Calculated properties

r²SCAN predicts that Fe₅PtCoNi₃ in P4mm (-0.8% (001) biaxial strain) has a net magnetic moment μ of 1.90 μB per atom.
WC gives Fe₂CoGe in F4̄3m a net magnetic moment μ of 1.25 μB per atom. In the lab, it shows a saturation moment per atom of 1.25 μB (polycrystal, 5 K, SQUID magnetometry at 5 T).
GGA-PBEsol gives Cs₂MoOCl₅ in I4mm a net magnetic moment μ of 0.11 μB per atom.
GGA-PBEsol predicts that MnFePtNi₅ in Amm2 (+3% axial strain along [100] at fixed cross-section) has a net magnetic moment μ of 1.22 μB per atom.
mTASK predicts that C₁₂H₁₀CuN₁₂ in P1̄ has a net magnetic moment μ of 0.03 μB per atom.
HSE gives Au₂CoSn in F4̄3m a net magnetic moment μ of 0.48 μB per atom.
HSE gives MnFe4Co2Ni in I4/mmm a net magnetic moment μ of 2.47 μB per atom.
r²SCAN predicts that TiCoCu₄ in F4̄3m (same cell size and shape as ZrCoCu₄) (remark: doubtful) has a net magnetic moment μ of 0.11 μB per atom.